Calculated properties

We ran DFT-PBE on the (10-10) CaCdPb surface (P-62m) (20.0 Å thick film) and found that its WF is 2.66 eV.

We ran DFT-PBE on the (001) Mn<sub>2</sub>Fe<sub>3</sub> surface (Immm) (6.3 Å thick film) (remark: doubtful) and found that its mean NN distance is 2.395 Å, its slab thickness between the outermost nuclei is 4.792 Å and its closest atom–atom distance is 2.394 Å.

We ran DFT-PBEsol on a two-dimensional structure of W<sub>3</sub>SSe<sub>5</sub> (remark: doubtful) and found that its ionization potential is 5.15 eV.

We ran DFT-PBE on V<sub>3</sub>Al<sub>3</sub>BiSb<sub>2</sub> (C2) and found that its density of electronic states g(E) within roughly 0.4 eV on either side of the Fermi level is 0.608 states/eV per atom, its spin polarisation in the vicinity of the Fermi level is 10.07 %, its maximum atom-resolved spin moment is 0.550 Bohr magnetons and its mixing enthalpy with respect to P3112 VAlBi and P3112 VAlSb is 7.128 meV/atom.

When B2 AgSc is calculated with DFT-PBEsol, the density of electronic states g(E) within roughly 0.2 eV on either side of the Fermi level is 0.843 states/eV per atom and the ⟨v<sub>F</sub>⟩ is 4.371 10⁵ m/s.

We ran PET-OMat-S (machine-learned potential) on Pd<sub>2</sub>Ni<sub>5</sub> (C2/m) and found that its modulus of rigidity (Hill average) is 70.59 GPa, its VRH Young's modulus is 188.3 GPa, its Poisson's ratio (Hill) is 0.334, its aggregate compressional wave velocity V<sub>P</sub> is 5.359 km/s, its transverse elastic wave velocity in the polycrystal is 2.675 km/s and its Debye temperature (elastic) is 388.4 K.

We ran PBE+D3 on a neutral In vacancy (site 3 of 5) in ordered In<sub>0.625</sub>Al<sub>0.375</sub>N (Cm) (32-atom supercell) and found that its M<sub>tot</sub> per cell is 3 Bohr magnetons and its maximum atom-resolved spin moment is 0.519 Bohr magnetons.

We ran DFT-r2SCAN on the (11-20) ZnAl<sub>3</sub>C<sub>3</sub> surface (R3m) (5.1 Å thick film) and found that its WF is 4.20 eV.

We ran PET-OMAD-S (machine-learned potential) on the (100) calcium diazenide surface (I4/mmm) (7.2 Å thick film) and found that its surface energy σ is 0.63 J m-2.

When the (110) B2 PdAl surface (8.7 Å thick film) is calculated with DFT-PBEsol, the theoretical energy gap is 0.00 eV.

We ran DFT (LDA) on TiWC (P3m1) (remark: doubtful: it includes the strain energy of another functional's geometry) and found that its ΔE<sub>f</sub> is -0.50 eV/atom.

When an Al substitutional on Ge in cadmium germanium nitride (P3m1) (11.1% Al-doped, at a (0001) biaxial strain of +1% (ordered structure's axes)) is calculated with AM05 (remark: doubtful), the density of electronic states g(E) within roughly 0.4 eV on either side of the Fermi level is 0.176 states/eV per atom.

When a Ge substitutional on As in CuAu-I ordered In<sub>0.5</sub>Ga<sub>0.5</sub>As (P-4m2) (25% Ge doping) is calculated with DFT-PBE, the average nearest-neighbor distance at the 4-coordinate dopant site is 2.587 Å and the relative variation of the volume per atom is 0.183 %.

We ran DFT-PBE on the (110) Fe<sub>3</sub>Ni<sub>2</sub> surface (C2/m) (11.2 Å thick film) and found that its WF is 4.33 eV.

When the (010) GeHfO<sub>4</sub> surface (P2<sub>1</sub>/m) (5.8 Å thick film) is calculated with HSE06@PBE, the ionization potential is 9.03 eV.

We ran rev-vdW-DF2 on ordered TaS<sub>0.5</sub>Se<sub>1.5</sub> (Pm) and found that its theoretical energy gap is 0.00 eV.

We ran vdW-DF-cx on the (11-20) WZ indium phosphide surface (6.3 Å thick film) and found that its electron affinity (EA) is 4.18 eV. Experiment gives InP (F-43m) an electron affinity of 4.4 eV (300 K).

When a Sb substitutional on Ge in ordered PtGe<sub>0.5</sub>Si<sub>0.5</sub> (Pmc2<sub>1</sub>) (1 of 8 replaced) is calculated with DFT-r2SCAN, the density of electronic states g(E) within roughly 0.4 eV on either side of the Fermi level is 0.248 states/eV per atom.

We ran DFT-PBE on the (11-20) hexagonal iron selenide surface (7.7 Å thick film) and found that its mean NN distance is 2.510 Å, its slab thickness between the outermost nuclei is 8.465 Å and its closest atom–atom distance is 2.508 Å.

When the (110) chalcopyrite zinc tin arsenide surface (I-42d) (4.1 Å thick film) is calculated with DFT-PBE, the ionization potential is 5.09 eV.

We ran DFT-PBE on the (100) Ni<sub>3</sub>Fe surface (Pmmn) (4.1 Å thick film) and found that its WF is 4.92 eV.

We ran DFT-PBE on the (001) zirconium monogermanide surface (Fm-3m) (5.4 Å thick film) (remark: doubtful: it includes the strain energy of another functional's geometry) and found that its surface energy σ is 0.91 J m-2.

When a two-dimensional structure of diindium pentatelluride (Cmc2<sub>1</sub>) (2 monolayers) is calculated with PBE0@PBE, the theoretical E<sub>g</sub> (direct) is 2.373 eV.

We ran DFT-r2SCAN on neutral antisite Si on the vanadium sublattice in A15 trivanadium silicide (Pm-3n) (32-atom cell, V-rich growth conditions) and found that its energy of formation is 1.93 eV.

We ran r²SCAN+D3(BJ) on a two-dimensional structure of orthorhombic arsenic (2 monolayers) and found that its electron affinity (EA) is 4.01 eV.

We ran DFT-r2SCAN on the (110) lithium fluoride surface (4.3 Å thick film) and found that its mean NN distance is 1.939 Å, its slab thickness between the outermost nuclei is 2.748 Å and its closest atom–atom distance is 1.908 Å.

When a two-dimensional structure of orthorhombic germanium monosulfide (Pnma) (3 monolayers) is calculated with PBE0@PBE, the electron affinity (EA) is 2.99 eV. In experiments on GeS (Pnma), the electron affinity is 4.11 eV (photoemission ionisation energy minus band gap).

When Si4GeSn3 (P2) is calculated with DFT-r2SCAN, the lattice parameter along the a axis is 5.867 Å, the b is 5.922 Å, the c lattice constant is 5.878 Å and the conventional unit cell angle β is 90.36 °.

When beta-Y2Si2O7 (C2/m) is calculated with DFT-PBEsol, the lattice parameter along the a axis is 6.854 Å, the b is 8.965 Å and the c lattice constant is 4.740 Å. In the lab, it shows a = 6.873, b = 8.97, c = 4.718 Å (298 K, on the paper's own axes).

We ran DFT-PBE on a Zn substitutional on Al (site 4 of 5) in TiMoAl<sub>10</sub> (P312) (1 of 30 replaced) (remark: doubtful) and found that its density of electronic states g(E) within roughly 0.4 eV on either side of the Fermi level is 0.525 states/eV per atom.

We ran rev-vdW-DF2 on a B substitutional (site 1 of 2) in graphite (carbon) (P6<sub>3</sub>/mmc) (1 of 36 replaced) and found that its lattice parameter along the a axis is 2.477 Å, its c lattice constant is 6.624 Å, its average nearest-neighbor distance at the 3-coordinate dopant site is 1.482 Å and its relative variation of the volume per atom is 1.501 %.

We ran MACE-MPA-0 (machine-learned potential) on a neutral Bi vacancy in sodium hexafluorobismuthate (Fm-3m) (pure-element reservoirs, 32-atom supercell) and found that its energy of formation is 15.96 eV.